First-principles data

LDA predicts that wurtzite SZn (P6<sub>3</sub>mc) has a hole mass (harmonic mean over directions) of 0.455 m_e. Measurements on it find a hole mass of 1.4 m_e (along c, top).
r2SCAN gives monoclinic BaO<sub>6</sub>Sn<sub>3</sub>Sr<sub>2</sub> (C2) ((001)-plane biaxial strain: -3.6%, cell clamped out of plane) a theoretical band gap of 0.2 eV.
PBEsol gives hexagonal TeZn (P6<sub>4</sub>22) a formation energy of -0.3 eV/atom. Experiment gives TeZn (F-43m) a formation enthalpy of -28.1 kcal/mol (298 K).
PBE+D3(BJ) gives ReS4V (P-6m2) a density of 6.255 g/cm³, a mean distance to the nearest neighbour of 2.362 Å, a lattice constant a of 3.133 Å, a lattice constant c of 11.41 Å and a mean distance from the V site to its 6 nearest neighbours of 2.330 Å.
PBE+U predicts that Zn2Co3NiO8 (R-3m) has a lattice constant a of 5.776 Å and a lattice constant c of 14.29 Å.
PBEsol gives tetragonal Al<sub>4</sub>Ru<sub>3</sub>Ti<sub>7</sub> (P4mm) a density of states within about 0.4 eV of the Fermi level of 0.813 states/eV per atom.
PBE+D3 gives monoclinic GeN<sub>8</sub>Si<sub>4</sub>Sn (Pm) (+1.2% [100] uniaxial strain) an electron effective mass of 0.46 m_e.
PBEsol gives hexagonal GaInO<sub>6</sub>Y<sub>2</sub> (P-6m2) an electron effective mass of 0.38 m_e.
PBE+D3(BJ) predicts that Al2TeSe (Cm) has a density of 3.911 g/cm³, a mean distance to the nearest neighbour of 2.523 Å, a lattice constant a of 20.20 Å, a lattice constant b of 3.905 Å, a lattice constant c of 8.676 Å and a β of the conventional cell of 104.1 °.
PBE+D3 gives beta-GaS (biaxially strained by -1.5% in the (0001) plane) a volume of 22 Å³/atom. In experiments on unstrained GaS (P63/mmc), the volume is 21.57 Å³/atom (diffraction).
r2SCAN gives brannerite-type ZnV2O6 (C2/m) (-2.4% uniaxial strain along [010]) a volume of 11 Å³/atom. In the lab, unstrained ZnV2O6 (C2) shows a volume of 11.07 Å³/atom (diffraction).
PBE gives rhombohedral LaAlO3 (R-3c) (-0.8% biaxial strain in the (0001) plane) a lattice constant a of 5.368 Å, a lattice constant c of 13.23 Å, a density of 6.453 g/cm³, a mean distance to the nearest neighbour of 2.027 Å, a shortest distance from O to its first shell of neighbours of 1.912 Å and a longest distance from O to its first shell of neighbours of 1.912 Å. In the lab, unstrained LaAlO3 (pseudo-cubic perovskite, R-3c) shows a = 3.79 Å (single crystal, pseudo-cubic lattice parameter). In the lab, unstrained LaAlO3 (pseudocubic perovskite, R-3c) shows a density of 6.51 g/cm³ (single crystal, 298 K).
PBE predicts that orthorhombic CrNiSi (Pnma) has a lattice constant a of 5.803 Å, a lattice constant b of 3.627 Å and a lattice constant c of 6.886 Å. When it is measured, a = 5.667, b = 3.613, c = 6.887 Å (powder, Guinier X-ray diffraction, on the paper's own axes).
MACE-MPA-0 (machine-learned potential) gives rhombohedral HfO<sub>8</sub>Zr<sub>3</sub> (R-3m) a shear modulus (Hill average) of 86.88 GPa, a Young's modulus (Hill average) of 232.0 GPa, an elastic constant C11 of 347.7 GPa, an elastic constant C12 of 148.5 GPa, an elastic constant C13 of 206.6 GPa and an elastic constant C33 of 292.8 GPa.
PBE predicts that monoclinic O<sub>4</sub>ScTa (P2/c) (constrained to the LuTaO<sub>4</sub> lattice) has a mean distance to the nearest neighbour of 1.994 Å and a mean distance from the Sc site to its 6 nearest neighbours of 2.183 Å.
GLLB-SC gives a sheet of SnGeSe2 (+1.2% biaxial strain in its plane) an electron effective mass of 0.24 m_e.
PBEsol gives monoclinic Ge<sub>2</sub>MoSi<sub>4</sub>W<sub>2</sub> (C2) ((001)-plane biaxial strain: -3.6%, cell clamped out of plane) a theoretical band gap of 0.0 eV.
MACE-MPA-0 (machine-learned potential) predicts that trigonal Al<sub>2</sub>LaO<sub>6</sub>Y (P-3m1) has a lowest optical phonon at the zone centre (negative if imaginary) of 98.59 cm⁻¹.
mBJ predicts that monoclinic HfO<sub>2</sub> (P2<sub>1</sub>/c) (+3% [010] uniaxial strain) has a theoretical smallest direct gap of 5.706 eV. In experiments on unstrained HfO2 (monoclinic, P21/c), the smallest direct gap is 5.61 eV (powder, 300 K, diffuse reflectance).
PBEsol gives monoclinic F<sub>3</sub>N<sub>3</sub>Re<sub>2</sub> (C2) a volume of 13 Å³/atom.
HSE06 gives a freestanding sheet of S<sub>8</sub>SnZr<sub>3</sub> a theoretical smallest direct gap of 0.889 eV.
SevenNet-l3i5 (machine-learned potential) gives tetragonal BrClH<sub>2</sub>Sr<sub>2</sub> (P4mm) (+6.75% shear, axes [110] and [001]) (remark: without LO-TO splitting) a highest zone-center phonon of 1069 cm-1.
PBEsol gives trigonal AlGaInP<sub>3</sub> (P3m1) a transverse speed of sound in a polycrystal of 3.288 km/s and an elastic Debye temperature of 389.4 K.
PET-OMat-S (machine-learned potential) predicts that orthorhombic CoFe<sub>2</sub>Ni<sub>4</sub>Pd (Pmmm) has a bulk modulus of 172 GPa.
PBEsol gives cubic Fe<sub>3</sub>Nb (Fm-3m) a lowest optical phonon at the zone centre (negative if imaginary) of 234.3 cm⁻¹.
MACE-MPA-0 (machine-learned potential) predicts that orthorhombic AsMnS (Pnma) (remark: not the ground state) has a shear modulus (Hill average) of 9.68 GPa, a Young's modulus (Hill average) of 25.98 GPa, a Poisson's ratio (Hill average) of 0.343, a longitudinal speed of sound in a polycrystal of 3.062 km/s, a transverse speed of sound in a polycrystal of 1.499 km/s and an elastic Debye temperature of 182.2 K.
LDA gives a sheet of GeIn2Te4 (-0.75% biaxial strain in its plane) a density of states within about 0.2 eV of the Fermi level of 0.247 states/eV per atom.
r2SCAN predicts that rhombohedral K<sub>6</sub>NiO<sub>14</sub>V<sub>6</sub> (R-3) has a magnetic moment of 0.4 μB/atom.
r2SCAN gives orthorhombic C<sub>8</sub>Rb (Fddd) a lattice constant a of 4.956 Å, a lattice constant b of 8.584 Å, a density of 2.513 g/cm³, a mean distance to the nearest neighbour of 1.621 Å, a shortest distance from Rb to its first shell of neighbours of 3.162 Å and a longest distance from Rb to its first shell of neighbours of 3.186 Å. In experiments on it, a = 4.94, c = 22.73 Å (KC8 type, on the paper's own axes).
r2SCAN predicts that B2 CuSc (Pm-3m) has a bulk modulus of 95 GPa.
PBEsol gives rhombohedral Al<sub>3</sub>As<sub>3</sub>V<sub>2</sub> (R32) (nonmagnetic calculation) a volume of 15 Å³/atom.
PBE predicts that trigonal Cu<sub>2</sub>GaInO<sub>4</sub> (P-3m1) (biaxially strained by +1.2% in the (0001) plane) (remark: without LO-TO splitting) has a highest zone-center phonon of 687 cm-1.